Simulation summary

Q: What does HSE06 hybrid DFT give for Ca$_2$TiVO$_6$ [#14]?
A: The calculated band gap is 2.01 eV.

Task: estimate the HSE06 hybrid DFT result for RaSrSi$_2$N$_4$ [#14].
Answer: calculated band gap 3.74 eV

Task: estimate the r2SCAN meta-GGA result for GdBiV$_5$O$_{14}$(PO$_4$) [#1].
Answer: calculated band gap 2.75 eV

Q: What does HSE06 hybrid DFT give for Ca$_7$Pb$_2$Ge$_7$F$_{48}$ [#146]?
A: The calculated band gap is 4.78 eV.

Task: estimate the r2SCAN+rVV10 result for Mg$_2$HgSe$_3$ [#9].
Answer: calculated band gap 1.73 eV

Q: What does r2SCAN+U give for dicalcium ferrite [#55]?
A: The calculated band gap is 2.56 eV.

Q: What does GW (G0W0 from r2SCAN) give for lithium indium oxide [#166]?
A: The calculated band gap is 4.58 eV.
When LiInO2 (tetragonal, I41/amd) is measured, the band gap is 4.0 eV (powder, UV-vis diffuse reflectance).

Q: What does HSE06 hybrid DFT give for La$_{15}$ReO$_{16}$Se$_4$S$_8$ [#25]?
A: The calculated band gap is 2.50 eV.

Q: What does HSE06 hybrid DFT give for In$_7$Ga$_5$O$_{18}$ [#189]?
A: The calculated band gap is 3.10 eV.

Q: What does HSE06 hybrid DFT give for KLiSiB$_3$ [#166]?
A: The calculated band gap is 1.85 eV.

Q: What does HSEsol give for Ba$_3$PtO$_4$ [#35]?
A: The calculated band gap is 1.22 eV.

Q: What does HSE06 hybrid DFT give for tristrontium silicate [#140]?
A: The calculated band gap is 5.56 eV.

Q: What does an optimally tuned hybrid with spin-orbit coupling give for BeGaSiN$_3$ [#4]?
A: The calculated band gap is 6.40 eV.

Q: What does HSE06 hybrid DFT give for LaTa3Se6 [P63/mcm]?
A: The calculated band gap is 0.70 eV.

Q: What does r2SCANh give for Ge15OsO32 [C2]?
A: The calculated band gap is 1.59 eV.

Task: estimate the HSE06 hybrid DFT result for LiGa2PN4 [I-4].
Answer: calculated band gap 4.26 eV